formula	symmetry	case	expt.	theory	remark	result
CdMn2P2O10	Fddd, No. 70	-	-	PBE+U	-	volume per atom 11 Å3/atom
wurtzite zinc sulfide	-	wurtzite input cell	volume 19.81 Å³/atom (diffraction)	Stillinger-Weber (force field)	-	volume per atom 20 Å3/atom
AlB2Sb3	P3m1, No. 156	-	-	PBE+D3(BJ)	-	calculated energy band gap 0.0 eV
HfZr2MoO8	Pmm2, No. 25	-	-	PBEsol	doubtful	effective mass of electrons 1.29 m_e
HfWTi2O8	Pmmm, No. 47	-	-	PBEsol	-	length of lattice vector a 3.015 Å; b-axis lattice constant 6.599 Å; c-axis length 6.736 Å; mass per unit volume 7.263 g/cc; mean nearest-neighbor separation 1.981 Å
HfSi5Ge6	P3m1, No. 156	-	-	PET-MAD-S 1.6 (machine-learned potential)	-	second-order elastic constant C11 109.1 GPa; second-order elastic constant C12 51.91 GPa; second-order elastic constant C13 49.39 GPa; second-order elastic constant C33 148.4 GPa; second-order elastic constant C44 -121.1 GPa
MgZnO2	Cm	Cm order with 54% unlike pairs	-	MACE-MPA-0+D3(BJ) (machine-learned potential)	-	volume per atom 12 Å3/atom
CoNi3Al4	Im-3m, No. 229	+1% isotropic strain within the (001) plane	-	SevenNet-0 (machine-learned potential)	-	strain energy per atom 0.742 meV atom⁻¹; average in-plane stress (σxx + σyy)/2 (tensile > 0) 1.029 GPa